Simulation summary

## orthorhombic magnesium titanate (MgTiO3) (#62), on the lattice of MgSiO3
DFT-r2SCAN results
computed energy gap: 3.03 eV
experiment: unstrained MgTiO3 (R-3): band gap = 3.7 eV (298 K)

## orthorhombic ordered RbNa0.5Li0.5ZnSe2 (#21)
optB88-vdW results
computed energy gap: 1.45 eV

## trigonal Ca2SnS3 (#164)
DFT-r2SCAN results
computed energy gap: 1.98 eV

## InAl3AsSb3 (Cm), +3% biaxial strain in the (001) plane
BLYP results
computed energy gap: 0.25 eV

## cubic LiMgHgP (#216)
SCAN+rVV10 results
computed energy gap: 0.31 eV

## orthorhombic GaAl2N3 (#71), -0.75% biaxial strain in the (010) plane
DFT-PBEsol results
computed energy gap: 2.62 eV
experiment: GaAl2N3 (alloy, P63mc): band gap = 4.87 eV (film, optical transmittance and reflectance)

## orthorhombic Ni5Ge (#65)
vdW-DF-cx+SOC results
computed energy gap: 0.00 eV

## ScHfO2 (P63/mmc), on the lattice of ScHfN2
HISS results
computed energy gap: 0.00 eV